ordered In0.5Ga0.5S [No. 164], nanosheet, 3 layers
functional: r2SCAN+D4
remark: doubtful
E_vac − E_VBM: 6.37 eV

ScAlO3 [R3c], (11-20) surface, 7.6 Å film
functional: DFT (PBEsol)
E_vac − E_VBM: 6.59 eV

Na4SSe [P4/mmm], (101) surface, 15.3 Å film
functional: r2SCAN meta-GGA
E_vac − E_VBM: 4.16 eV

BiSbTe3 [No. 160], nanosheet, 2 layers
functional: PBE+D3(BJ)
remark: doubtful
E_vac − E_VBM: 4.78 eV

cubic AlN [No. 216], (110) surface, 7.7 Å film
functional: HSE06@PBE
E_vac − E_VBM: 6.36 eV
measured: AlN (P63mc): ionisation energy = 9.5 eV (air-exposed epitaxial film, unchanged after sputter and anneal, synchrotron ARUPS)

ZrS2 [No. 14], (001) surface, 9.3 Å film
functional: DFT (PBE)
E_vac − E_VBM: 5.44 eV
measured: ZrS2 (P-3m1): ionisation energy = 6.9 eV (single crystal, (001) face, photoemission threshold)

MoSSe [P-3m1], sheet, 5 layers
functional: PBE+D3(BJ)
remark: doubtful
E_vac − E_VBM: 5.33 eV

Sn3C2Ge [P3m1], (11-20) surface, 7.6 Å film
functional: r2SCAN meta-GGA
E_vac − E_VBM: 4.59 eV

CdGePAs [No. 160], (11-20) surface, 8.1 Å film
functional: DFT (PBEsol)
E_vac − E_VBM: 4.85 eV

CuPt-ordered InGaAs2 [R3m], (11-20) surface, 8.3 Å film
functional: DFT (PBEsol)
E_vac − E_VBM: 4.98 eV

SnGe2O6 [No. 15], (001) surface, 10.6 Å film
functional: HSE06@PBE
E_vac − E_VBM: 8.58 eV

TiSiO4 [No. 4], (001) surface, 4.8 Å film
functional: r2SCAN meta-GGA
E_vac − E_VBM: 6.48 eV